Computed values

Formula  Space group  Theory  Average volume per atom [Å3/atom]  experimental value
CdNa2F4  I-42d, No. 122  DFT (r2SCAN)  12  -
Al2Au2Sr  P4/nmm, No. 129  DFT (r2SCAN)  21  -
CuAgLi2F6  R-3, No. 148  DFT (r2SCAN)  12  -
ilmenite-type calcium stannate  -  r2SCAN+rVV10  13  volume = 13.29 Å³/atom (diffraction)
Ba5Re3O15Cl  P63cm  DFT (r2SCAN)  17  -
MnAlO3  P-1  r2SCAN+U  9  -
BaMg4SnSb2  P4/mmm  HSEsol  28  -
SnPtI6  P42/mcm, No. 132  r2SCAN+rVV10  36  -
AgCsO  Cmcm, No. 63  DFT (r2SCAN)  30  AgCsO (I4/m): volume = 27.01 Å³/atom (diffraction)
MoHg2Se2  P3m1, No. 156  HSEsol  23  -
Y3Au7In2  Immm  DFT (r2SCAN)  21  -
monoclinic sodium yttrium chloride  P21/c, No. 14  DFT (r2SCAN)  25  volume = 25.23 Å³/atom (293 K, diffraction)
UC2Te  C2/m, No. 12  DFT (r2SCAN)  22  -
TiGd4O4Se4  C2/m, No. 12  DFT (PBE)  20  volume = 19.56 Å³/atom (diffraction)
NbSe2Cl2  P-1, No. 2  r2SCAN+rVV10  24  volume = 23.68 Å³/atom (diffraction)
AuRbTe  P63/mmc, No. 194  DFT (r2SCAN)  34  volume = 32.81 Å³/atom (diffraction)
MoNiKF6  F-43m, No. 216  DFT (r2SCAN)  15  -
Al3Sc2Li  P-3m1, No. 164  DFT (PBE)  18  -
PtOsTi2  I4/mmm, No. 139  DFT (PBE)  15  -
LiOH·H2O  Pm  r2SCAN+D4  7  LiH3O2 (C2/m): volume = 7.59 Å³/atom (diffraction)
chalcopyrite NaPN2  -  DFT (PBE)  11  volume = 10.78 Å³/atom (diffraction)
KNaNdNbO5  P4/nmm  DFT (r2SCAN)  15  -
SnK2Te5  I4/mcm, No. 140  DFT (r2SCAN)  42  -
elpasolite Rb2NaAlF6  Fm-3m  DFT (r2SCAN)  14  -
Ni2EuAs2  P4/nmm, No. 129  DFT (PBE)  17  -
SiO2  Pmc21  DFT (r2SCAN)  17  SiO2 (P3221): volume = 12.56 Å³/atom (diffraction)
NaKF2  I41/amd, No. 141  hybrid DFT (HSE06)  16  -
KPt3Si  P4mm  DFT (r2SCAN)  18  -
MnHg3Te2Cl4  C2/m, No. 12  r2SCAN+rVV10  28  -
MnInO3  Cc  r2SCAN+U  11  -
Li2ScGe  Fm-3m  DFT (PBE)  15  -
Hf6Ta7B16  Imm2  DFT (r2SCAN)  11  -